Task: estimate the PBE result for rhombohedral copper scandium oxide.
Answer: cell volume per atom 13 Å3/atom
When CuScO2 (R-3m) is measured, the volume is 12.75 Å³/atom (diffraction).

Task: estimate the PBE result for spinel tricobalt tetrasulfide (biaxially strained by -0.75% in the (110) plane).
Answer: cell volume per atom 14 Å3/atom
Measurements on unstrained Co3S4 (Fd-3m) find a volume of 14.91 Å³/atom (diffraction).

Task: estimate the PET-OMat-S+D3(BJ) (machine-learned potential) result for OSSn in P213.
Answer: cell volume per atom 16 Å3/atom

Task: estimate the Stillinger-Weber (force field) result for ordered Hg0.5Zn0.5Se0.5Te0.5 in R3m (biaxially strained by -3% in the (10-10) plane).
Answer: cell volume per atom 27 Å3/atom

Q: What does PET-MAD-S 1.6 (machine-learned potential) give for α-tantalum hemicarbide in P-3m1 (biaxially strained by +2.4% in the (0001) plane)?
A: The cell volume per atom is 14 Å3/atom.
In the lab, unstrained Ta2C (P-3m1) shows a volume of 13.77 Å³/atom (293 K, diffraction).

Task: estimate the SevenNet-0 (machine-learned potential) result for Zr3TiN4 in Pm-3m.
Answer: cell volume per atom 12 Å3/atom

Task: estimate the PBE result for ordered AlP0.25As0.25Sb0.5 in Pm.
Answer: cell volume per atom 26 Å3/atom

Task: estimate the PET-OMAD-S (machine-learned potential) result for BiGaN3Y in P3m1.
Answer: cell volume per atom 13 Å3/atom